Q: What does AM05 give for N6NbTiW4 (Pmm2, No. 25)?
A: The density of states within about 0.4 eV of the Fermi level is 0.405 states/eV per atom.

Task: estimate the LDA (VWN) result for a substitutional titanium impurity at the yttrium site (TiY) in AlB2-type B2Y (1 in 8).
Answer: density of states within about 0.4 eV of the Fermi level 0.344 states/eV per atom

Q: What does vdW-DF-cx give for AgAlGaPd6 (Fmm2, No. 42)?
A: The density of states within about 0.4 eV of the Fermi level is 0.360 states/eV per atom.

Q: What does DFT (PBEsol) give for a substitutional yttrium impurity at the zirconium site (YZr) in CuNiSi2Zr (I-4m2, No. 119) (1 in 5)?
A: The density of states within about 0.4 eV of the Fermi level is 0.326 states/eV per atom.

Q: What does HSE06 hybrid DFT give for neutral antisite hafnium on the arsenic sublattice (HfAs) (site 2 of 2) in As6Ca3HfSc2 (C2/m, No. 12) (36-atom cell)?
A: The density of states within about 0.4 eV of the Fermi level is 0.176 states/eV per atom.

Task: estimate the vdW-DF-cx result for Fe4Co4SiGe3 (Pm).
Answer: density of states within about 0.4 eV of the Fermi level 1.030 states/eV per atom, spin polarisation near the Fermi level -46.86 % and largest spin moment on one atom 2.300 μB

Q: What does LAK give for Hf5TiSi6 (C2)?
A: The density of states within about 0.4 eV of the Fermi level is 0.312 states/eV per atom.

Task: estimate the vdW-DF-cx result for Au substituting for Ti (site 2 of 2) in D024 TiPd3 (P63/mmc) (1 in 12).
Answer: density of states within about 0.4 eV of the Fermi level 0.432 states/eV per atom

Q: What does DFT (PBEsol) give for a neutral interstitial boron atom (B_{i}) in Al2Mg6Sr (P4/mmm, No. 123) (72-atom cell)?
A: The density of states within about 0.4 eV of the Fermi level is 0.433 states/eV per atom.

Q: What does r2SCAN meta-GGA give for AuBa2Ge3In4 (C222, No. 21)?
A: The density of states within about 0.4 eV of the Fermi level is 0.365 states/eV per atom.

Measurements on TiCo2Sn (Fm-3m) find an ordered moment of 1.03 μB (for Co, Moment per Co).
Q: What does DFT (PBEsol) give for Heusler TiCo2Sn (Fm-3m)?
A: The density of states within about 0.4 eV of the Fermi level is 0.573 states/eV per atom, the spin polarisation near the Fermi level is -2.98 % and the largest spin moment on one atom is 1.011 μB.

Task: estimate the DFT-LDA result for a substitutional iridium impurity at the cobalt site (IrCo) (next to 6 Co, 3 Cu and 3 Ni) in Co4Cu2Ni (R3m, No. 160) (25% Ir).
Answer: density of states within about 0.4 eV of the Fermi level 1.169 states/eV per atom, spin polarisation near the Fermi level -45.63 %, net spin moment of the cell 5.546 μB and largest spin moment on one atom 1.654 μB

Task: estimate the DFT-LDA result for a substitutional tin impurity at the gallium site (SnGa) in FeGaMnMo (F-43m, No. 216) (1 in 8).
Answer: density of states within about 0.4 eV of the Fermi level 0.665 states/eV per atom

Task: estimate the r²SCAN+D3(BJ) result for HfSe2Te4Zr2 (P1, No. 1).
Answer: density of states within about 0.4 eV of the Fermi level 0.201 states/eV per atom

Task: estimate the r2SCAN meta-GGA result for V substituting for Zr in AlB2-type ZrB2 (P6/mmm) (1 in 8).
Answer: density of states within about 0.4 eV of the Fermi level 0.172 states/eV per atom

Q: What does HISS give for Be substituting for Au in Au (Im-3m) (1 in 32)?
A: The density of states within about 0.4 eV of the Fermi level is 0.231 states/eV per atom.

Task: estimate the DFT (PBEsol) result for Al5Rh4Ru (P4/mmm, No. 123).
Answer: density of states within about 0.4 eV of the Fermi level 0.273 states/eV per atom

Task: estimate the r2SCAN meta-GGA result for a neutral Pt vacancy (site 1 of 3) in La4Pt3Zn (Pmm2) (32-atom cell).
Answer: density of states within about 0.4 eV of the Fermi level 0.804 states/eV per atom

Q: What does r2SCAN meta-GGA give for a neutral vanadium vacancy (Vac_{V}) (site 2 of 2) in RuSi2V5 (P-4m2, No. 115) (32-atom cell)?
A: The density of states within about 0.4 eV of the Fermi level is 0.656 states/eV per atom.

Q: What does r2SCAN meta-GGA give for AlAu2 (I4_1/amd, No. 141)?
A: The density of states within about 0.4 eV of the Fermi level is 0.287 states/eV per atom.

Task: estimate the r2SCAN meta-GGA result for a substitutional hafnium impurity at the zirconium site (HfZr) in N2YZr (R-3m, No. 166) (1 in 7).
Answer: density of states within about 0.4 eV of the Fermi level 0.215 states/eV per atom

Task: estimate the DFT (PBEsol) result for a neutral silver vacancy (VAg) (site 1 of 2) in Ag3Pt13 (P-6m2, No. 187) (48-atom cell).
Answer: density of states within about 0.4 eV of the Fermi level 1.120 states/eV per atom

Task: estimate the HSE12s result for a substitutional zinc impurity at the silicon site (ZnSi) in LaMgRhSi2 (I-4m2, No. 119) (1 in 10).
Answer: density of states within about 0.4 eV of the Fermi level 0.433 states/eV per atom

Task: estimate the DFT (PBEsol) result for C9LaW8 (Cc, No. 9) (middle pair).
Answer: density of states within about 0.4 eV of the Fermi level 0.367 states/eV per atom and interaction energy of the pair (negative for attraction) -0.727 eV

Q: What does HISS give for triclinic IrTe2 (P-1, No. 2)?
A: The density of states within about 0.4 eV of the Fermi level is 0.286 states/eV per atom.

Task: estimate the HSE06 hybrid DFT result for a neutral platinum vacancy (VPt) (site 1 of 5) in AgMg3Pt12 (P4/mmm, No. 123) (32-atom cell).
Answer: density of states within about 0.4 eV of the Fermi level 0.604 states/eV per atom

Q: What does r²SCAN+rVV10 give for neutral antisite molybdenum on the tungsten sublattice (MoW) (next to 4 Mo and 4 W) in ordered W0.75Mo0.25 (P4/mmm, No. 123) (32-atom cell)?
A: The density of states within about 0.4 eV of the Fermi level is 0.462 states/eV per atom.

Q: What does r2SCAN meta-GGA give for Al3Y3Zn2 (Cmcm, No. 63)?
A: The density of states within about 0.4 eV of the Fermi level is 0.627 states/eV per atom.

Q: What does r2SCAN meta-GGA give for Ir2Rh9Co (P4/mmm) (remark: not the ground state)?
A: The density of states within about 0.4 eV of the Fermi level is 1.152 states/eV per atom, the spin polarisation near the Fermi level is 1.72 % and the largest spin moment on one atom is 2.189 μB.

Task: estimate the DFT-LDA result for a substitutional copper impurity at the silver site (CuAg) (site 3 of 4) in Ag9Al2Zn (P4/mmm, No. 123) (1 in 18).
Answer: density of states within about 0.4 eV of the Fermi level 0.289 states/eV per atom

Q: What does OFR2 give for Ru4Ti5Zn (P4/mmm, No. 123)?
A: The density of states within about 0.4 eV of the Fermi level is 0.352 states/eV per atom.

Task: estimate the v2-sregTM result for a substitutional hafnium impurity at the niobium site (HfNb) in CCr3Nb3 (Fd-3m, No. 227) (1 in 12) (remark: doubtful: the average over energy may be far from the value at the Fermi level itself, and can even change the other way).
Answer: density of states within about 0.4 eV of the Fermi level 0.761 states/eV per atom